| Crystal | Space group | System | Functional | Result | experimental value |
|---|---|---|---|---|---|
| CsAgCdTe<sub>2</sub> (cesium silver cadmium telluride) | P2<sub>1</sub>/c | - | r2SCAN+rVV10 | magnetic moment 0.00 Bohr magnetons per atom | - |
| KNa2BO3 | Pmmn | - | DFT-r2SCAN | electron effective mass for density of states calculations 0.52 m₀; smallest principal value of the conduction-band effective mass tensor 0.45 m₀; effective electron mass m<sub>n</sub>* in the direction of largest mass 0.59 m₀; vertical energy gap from the conduction band edge to the next band up 2.81 eV; hole density-of-states effective mass 3.15 m₀; hole effective mass in the lightest direction 1.85 m₀ | - |
| Zr<sub>2</sub>Ru<sub>3</sub>Sb<sub>2</sub> (zirconium ruthenium antimonide) | R3m | temperature: 300 | DFT-PBEsol | phonon thermal conductivity κ<sub>ph</sub> in the best heat-conducting direction at 300 K (Boltzmann transport, PBEsol functional) 11.35 W/(m·K); lattice thermal conductivity along the least conductive direction at 300 K (BTE, PBEsol) 9.96 W/(m·K); lattice thermal conductivity anisotropy κ<sub>max</sub>/κ<sub>min</sub> at 300 K (PBEsol, BTE) 1.14; average κ<sub>L</sub> at 300 K without isotope scattering (PBEsol, phonon BTE) 11.72 W/(m·K); mean frequency-normalised phonon broadening at 300 K from Boltzmann transport with the PBEsol functional 0.4 %; κ<sub>C</sub>/(κ<sub>P</sub> + κ<sub>C</sub>) at T = 300 K (PBEsol phonon BTE) 1 % | - |
| AlHfF<sub>7</sub> (aluminum hafnium fluoride) | P2<sub>1</sub> | - | DFT-r2SCAN | cell volume per atom 11.6 Å3/atom | - |
| Li<sub>6</sub>PCl<sub>3</sub> | P3m1 | - | DFT-r2SCAN | magnetic moment 0.00 Bohr magnetons per atom | - |
| Lu<sub>7</sub>Te (lutetium telluride) | Cmcm | - | r2SCAN+rVV10 | cell volume per atom 27.6 Å3/atom | volume 28.38 Å³/atom (diffraction) |
| ferroelectric KDA | - | - | a switching path (energies and Berry phases in r2SCAN+rVV10) | ideal switching field 27.4 MV/cm | - |
| HZO | Pc | - | GW (G0W0@r2SCAN) | calculated band gap 6.04 eV | - |